Computed values

Formula & Symmetry & experiment & Method & Calculated band gap [eV] \\
\hline
Cu₂CdGeS₄ & I4̄2m & Cu2CdGeS4 (Pmn21): band gap 2.04 eV (powder, external quantum efficiency edge) & r2SCAN meta-GGA & 0.77 \\
MgZn₇O₈ & Cm & - & HSE06 hybrid DFT & 2.82 \\